In2AsSb [P-4m2]; RPBE+D3; V/N: 32.6 Å3/atom
Mn6ZnInC2 [P4/mmm]; DFT (PBEsol); crystal density: 7.934 g cm⁻³; mean nearest-neighbour (NN) spacing: 2.061 angstrom; lattice constant a: 3.829 angstrom; c-axis lattice parameter: 7.622 angstrom; average distance from the In site to its 12 nearest neighbors: 2.754 angstrom
SnSi5 [P3m1], biaxial ε∥ = +1%, (0001) plane; PET-MAD-S 1.6 (machine-learned potential); strain energy: 2.278 meV per atom; mean in-plane normal stress in the tension-positive convention: 1.612 GPa
rhombohedral Bi2Se3 [R-3m]; PBE+D3(BJ) (remark: without LO-TO splitting); top zone-centre optical mode: 178 cm⁻¹; vs observed: highest zone-centre phonon = 174.5 cm⁻¹ (single crystal, Raman scattering)
ScSbSe2Te [R3m]; DFT-LDA; formation energy from the elements: -0.86 eV/atom
Bi2TiAlO6 [Amm2], ε_[010] = +1%, uniaxial; DFT (PBEsol); V/N: 11.9 Å3/atom
trigonal Te [P3121], +0.75% biaxial strain in the (10-10) plane; PET-OMAD-S (machine-learned potential); V/N: 32.1 Å3/atom; vs observed: unstrained Te (P3221): volume = 33.77 Å³/atom (diffraction)
Fe6CoNi [P4/mmm]; WC; net magnetic moment μ: 2.16 μB per atom
1T-PtSe2 [P-3m1], ε_[1-100] = +1.2%, uniaxial; PBE+D3(BJ); lattice constant a: 3.804 angstrom; c-axis lattice parameter: 4.783 angstrom; crystal density: 9.858 g cm⁻³; mean nearest-neighbour (NN) spacing: 2.527 angstrom; min. Se–1NN distance: 2.527 angstrom; maximum distance from Se to its first-shell neighbors: 2.536 angstrom; vs observed: unstrained PtSe2 (CdI2 type, P-3m1): a = 3.732, c = 5.072 Å; unstrained PtSe2 (P-3m1): density = 9.53 g/cm³
Cd2Zn3S3Se2 [R3m], biaxial ε∥ = -0.8%, (0001) plane; Stillinger-Weber (force field); V/N: 22.8 Å3/atom
ScGaAl2N4 [Cm], at a pressure of 10 GPa; DFT (PBE) (remark: doubtful); orientationally averaged effective hole mass (harmonic average): 2.002 mₑ
HfSe2 [Pa-3]; optB88-vdW; incompressibility: 89 GPa
ZrSiO4 [I41/amd], -1.5% uniaxial strain along [110]; DFT (PBE); frequency of the lowest Γ-point optical mode (negative values denote imaginary frequencies): 133.1 cm⁻¹; average ε∞: 4.164; isotropically averaged refractive index n(λ → ∞): 2.041; vs observed: unstrained ZrSiO4 (zircon, I41/amd): electronic permittivity = 3.84 (at optical frequencies, approximate), refractive index = 1.923 (white light)
RbAgGeF6 [P3m1]; DFT (PBE); lattice constant a: 5.770 angstrom; c-axis lattice parameter: 5.353 angstrom; crystal density: 4.088 g cm⁻³; mean nearest-neighbour (NN) spacing: 2.030 angstrom; min. Ge–1NN distance: 1.831 angstrom; maximum distance from Ge to its first-shell neighbors: 1.845 angstrom
GaSe, two-dimensional crystal, in-plane strain: +0.8%, biaxial; DFT (PBE); theoretical bandgap energy: 1.63 eV
CrSbI [P-6m2]; DFT (r2SCAN); density of states within about 0.2 eV of the Fermi energy: 0.754 states/eV per atom; electron spin polarization in an energy window around EF: 73.71 %; highest spin moment of any atom: 3.926 μB
Mg3Pb5Se2Te6 [Cm]; PBE0; theoretical bandgap energy: 1.44 eV
Cr4N [P-43m]; PET-OMat-S (machine-learned potential) (remark: without LO-TO splitting); top zone-centre optical mode: 590 cm⁻¹
Sc2InAlN4 [P2/m], -0.5% biaxial strain in the (001) plane; GW (G0W0@PBE); theoretical minimum direct band gap: 2.683 eV
N-phase NaNbO3, ε_[0001] = -1.5%, uniaxial; HSE06@PBE; theoretical bandgap energy: 4.65 eV; vs observed: unstrained NaNbO3 (Pbcm): band gap = 3.4 eV (photoconductivity)
Mn4Te3Se [Pm-3m], cell parameters taken from Ca4Te3Se; DFT (PBE); theoretical bandgap energy: 0.00 eV
GaS [R-3m], -3% uniaxial strain along [1-100], other dimensions held; PET-MAD-S 1.6+D3(BJ) (machine-learned potential) (remark: without LO-TO splitting); top zone-centre optical mode: 374 cm⁻¹; vs observed: GaS (3R rhombohedral R-3m): highest zone-centre phonon = 362 cm⁻¹ (film, Raman)
10H-ZnS; DFT (PBEsol); theoretical bandgap energy: 2.10 eV; vs observed: ZnS (zincblende, F-43m): band gap = 3.85 eV (19 K, measured value quoted from literature)
In2B2N3P [Pmm2], cell parameters taken from Ga2B2N3P; rev-vdW-DF2; mean nearest-neighbour (NN) spacing: 1.615 angstrom; mean radius of the first coordination shell around the indium site: 2.002 angstrom
ScGaO3 [R3c], biaxial ε∥ = +2%, (0001) plane; PET-MAD-S 1.6+D3(BJ) (machine-learned potential); strain energy: 10.50 meV per atom; mean in-plane normal stress in the tension-positive convention: 7.812 GPa
TiV2NbSi8 [Pmm2], +2% biaxial strain in the (001) plane; DFT (PBEsol); density of states within about 0.4 eV of the Fermi energy: 0.566 states/eV per atom
MoCd6 [Fm-3m]; DFT (PBEsol) (remark: doubtful); density of states within about 0.2 eV of the Fermi energy: 0.496 states/eV per atom; electron spin polarization in an energy window around EF: -23.33 %
CdZnS2 [P3m1]; DFT (PBEsol); crystal density: 4.581 g cm⁻³; mean nearest-neighbour (NN) spacing: 2.373 angstrom; lattice constant a: 3.937 angstrom; c-axis lattice parameter: 6.532 angstrom; average distance from the S site to its 4 nearest neighbors: 2.427 angstrom
La5YO9 [R3]; rSCAN (remark: doubtful); orientationally averaged effective hole mass (harmonic average): 1.998 mₑ
3R-MoSe2 [R3m], -3% biaxial strain in the (0001) plane, other dimensions held; PBE+D3(BJ) (remark: without LO-TO splitting); top zone-centre optical mode: 355 cm⁻¹; vs observed: MoSe2 (bilayer, P63/mmc): highest zone-centre phonon = 354 cm⁻¹ (few layers, 2 layers, 4 K, near-resonant Raman)
Ge5SiN8 [R-3m], +1% biaxial strain in the (10-10) plane; DFT (PBE); theoretical bandgap energy: 2.01 eV
Mn2SbBi [Amm2]; DFT (PBE); V/N: 20.5 Å3/atom